Computed values

We ran DFT-PBEsol on Pb2SbNbO6 (space group Pmm2) and found that its computed minimum direct band gap is 1.067 eV.

We ran PBEsol+D3(BJ) on InB3N2P2 (space group Pmm2, #25) and found that its computed minimum direct band gap is 0.433 eV.

We ran DFT-r2SCAN on MgZn2O3 (space group P3m1, #156) and found that its computed minimum direct band gap is 1.759 eV. In experiments on MgZn2O3 (alloy, P63mc), the band gap is 3.99 eV (film, optical transmission).

We ran HSE06@PBE on SrHfO3 (strontium hafnium oxide) (space group Imma, #74) (under uniaxial strain of +1% in the [100] direction, other dimensions fixed) and found that its computed minimum direct band gap is 5.948 eV. Experiment gives SrHfO3 (Pnma) a band gap of 6.1 eV (film, spectroscopic ellipsometry).

When 33R-carborundum (under uniaxial strain of +1.6% in the [0001] direction, other dimensions fixed) is calculated with DFT-HSE06, the computed minimum direct band gap is 4.112 eV. When unstrained SiC (3C, F-43m) is measured, the smallest direct gap is 6.0 eV (298 K).

We ran GW (G0W0 from PBE) on HfTiO4 (hafnium titanate) (space group Cmmm, #65) and found that its computed minimum direct band gap is 3.876 eV.

We ran HSE06@PBE on Hf3SiO8 (space group C2/m, #12) ((010)-plane biaxial strain: +1%) and found that its computed minimum direct band gap is 4.497 eV.

We ran DFT (LDA) on a two-dimensional crystal of Bi3SbSe6 and found that its computed minimum direct band gap is 1.030 eV.

When PbHfO3 (lead hafnium oxide) (space group P4mm, #99) (in the PbTiO3 lattice) is calculated with DFT-r2SCAN (remark: doubtful), the computed minimum direct band gap is 3.015 eV. As measured, unstrained PbHfO3 (perovskite, Pbam) has a band gap of 3.4 eV (optical measurement).

We ran HSE06@PBE on W3MoSe8 (space group P-6m2) (+3% uniaxial strain along [11-20], other dimensions held) and found that its computed minimum direct band gap is 1.748 eV.

We ran DFT-HSE06 on BaSrZrTiO6 (space group Pmm2, #25) (under uniaxial strain of -2.4% in the [001] direction, other dimensions fixed) and found that its computed minimum direct band gap is 3.919 eV.

When Mg2Zn2SeTe3 (space group Fmm2) is calculated with DFT (LDA), the computed minimum direct band gap is 1.430 eV.